Simulation summary

Task: estimate the DFT-PBE result for Li₃AgSe₂ [No. 67].
Answer: calculated lowest direct bandgap 1.499 eV

Task: estimate the HSE06@PBE result for alpha-quartz SiO2 [P3221] (+2% uniaxial strain along [0001], other dimensions held).
Answer: calculated lowest direct bandgap 7.907 eV
In the lab, unstrained SiO2 (P42/mnm) shows an optical gap of 8.75 eV (single crystal, 290 K, optical absorption threshold).

Task: estimate the HSEsol result for a 2D sheet of BiSnSbSe₄.
Answer: calculated lowest direct bandgap 1.122 eV

Q: What does HSE06@PBE give for Al₂GaN₃ [No. 36] (-2.4% equibiaxial strain in (001), other strain components zero)?
A: The calculated lowest direct bandgap is 5.047 eV.
When Al2GaN3 (alloy, P63mc) is measured, the band gap is 4.87 eV (film, optical transmittance and reflectance).

Q: What does DFT-PBE give for CdHgS2 [R3m] (+1.2% biaxial strain in the (0001) plane) (remark: doubtful: the gap is so narrow that the bands may be crossed or inverted)?
A: The calculated lowest direct bandgap is 0.089 eV.

Task: estimate the rSCAN result for CuAu-I Ga₀.₅Al₀.₅As.
Answer: calculated lowest direct bandgap 1.521 eV

Task: estimate the MS2 result for NbHf₂IrO₈ [No. 35] (ε_[100] = +1.2%, uniaxial).
Answer: calculated lowest direct bandgap 0.827 eV

Task: estimate the DFT-PBE result for Zr₂AlKO₆ [No. 123] (remark: doubtful: the gap is so narrow that the bands may be crossed or inverted).
Answer: calculated lowest direct bandgap 0.462 eV

Task: estimate the HSE06@PBE result for Si₂As₂O [No. 36].
Answer: calculated lowest direct bandgap 1.869 eV

Task: estimate the HSE03 result for half-Heusler ZrCoSb [F-43m].
Answer: calculated lowest direct bandgap 2.301 eV

Task: estimate the r²SCAN+rVV10 result for ordered W₀.₂₅Mo₀.₇₅S₂ [No. 44].
Answer: calculated lowest direct bandgap 1.632 eV

Task: estimate the GW (G0W0 from PBE) result for TiSnBa₂O₆ [No. 38] (+1% equibiaxial strain in (001), other strain components zero).
Answer: calculated lowest direct bandgap 3.994 eV